Computed values

formula  space group  case  functional  result  measured
KLi2AuO2  I4mm  +1.5% uniaxial strain along [110]  GGA-PBE  energy difference ΔE with respect to the unstrained lattice 0.835 meV per atom; stress along the uniaxial loading direction (positive for tension) 1.180 GPa  -
InGaAl2O6  Cm, no. 8  +1.5% equibiaxial strain in (010)  DFT-LDA  average volume per atom 11 Å³ per atom  -
W5N6  P63/mcm, no. 193  -  GGA-PBE  density of states N(E) averaged over approximately EF ± 0.4 eV 0.153 states/eV per atom  -
BaSrTi2O6  P4/mmm  -1% uniaxial strain along [001]  PBE0  calculated smallest valence-to-conduction band gap at the same k-point 4.231 eV  BaSrTi2O6 (alloy, Pm-3m): smallest direct gap = 3.96 eV (film, optical transmittance)